DFT results

Calculations on MgFe2O3 (space group C2/c) (start: HSE06) with spin-polarised G0W0 from HSE06 (with PBEsol+U's spin-orbit coupling added) yield a SOC-corrected G₀W₀ bandgap (HSE06 starting point) of 2.94 eV, an energy separation between spin-up and spin-down conduction band minima from one-shot GW on HSE06 with spin-orbit interaction of 0.00 eV and an onset of unoccupied d states measured from E_C (G0W0+SOC, HSE06 starting point) of 0.75 eV.

Calculations on Zr3N4 (space group P63/m) with r2SCAN yield a ΔH_f of -1.68 eV atom⁻¹.

Calculations on orthorhombic Sb2O3 (space group Pnma) with HSE06+D3 yield a calculated min. direct gap of 3.95 eV, a calculated energy gap including spin-orbit interaction of 3.82 eV, a calculated density of 5.83 g/cm3 and a ΔE vs. competing phases of 21 meV atom⁻¹. When Sb2O3 (Pccn) is measured, the optical gap is 3.32 eV (taking the transition as direct, at an unstated temperature, by diffuse reflectance, on a powder). When Sb2O3 (phase not stated) is measured, the band gap is 4.2 eV. When Sb2O3 (valentinite, Pccn) is measured, the density is 5.72 g/cm³.

Calculations on MnPd3 (space group P63/mmc) with r2SCAN yield a max. atomic moment of 4.21 μ_B, a magnetic polarization J of 0.98 T, a magnitude of the spin polarization at the Fermi level of 68 % and a magnetic energy difference ΔE = E_other − E_FM (lowest-energy other order) of 12 meV per magnetic atom. In experiments on MnPd3 (tetragonal, I4/mmm), the ordered moment is 4.1 μB (for Mn, 77 K).

Calculations on hexagonal Mo2N (molybdenum nitride) (space group P63/mmc) with a search for other structures (r2SCAN, from learned potentials' guesses) yield a ΔE from this crystal to the lowest-energy alternative found by structure search of -11 meV atom⁻¹.

With r2SCAN, we obtain for the (311) facet of cubic Ba2YNbO6 (barium yttrium niobium oxide) (space group Fm-3m) a surface energy of 1.34 J m⁻².

Calculations on the α-PbO2-type GeO2(001) surface (space group Pbcn) with r2SCAN yield a surface energy of 1.53 J m⁻².

With r2SCAN, we obtain for the tetragonal Cu-Au compound CuAu2(105) surface (space group I4/mmm) a vacuum work function of 4.99 eV.

Calculations on tetragonal AgMnS2 (silver manganese sulfide) (space group I-42d) with r2SCAN yield a bulk modulus K of 64 GPa.

With r2SCAN, we obtain for the (-221) facet of triclinic Ca7In2O10 (calcium indium oxide) (space group P-1) a surface energy of 0.81 J m⁻².

With the study of doping limits (r2SCAN, against HSE06's band edges), we obtain for AgCd2GaS4 (space group Pmn21) an n-type doping limit below the CBM of 0.25 eV and a p-type pinning level E_pin − E_VBM of 0.70 eV.

Calculations on orthorhombic MgSi2B12 (space group Pbam) with HSEsol yield a calculated min. direct gap of 2.57 eV, a calculated density of 2.51 g/cm3 and a ΔE vs. competing phases of 26 meV atom⁻¹.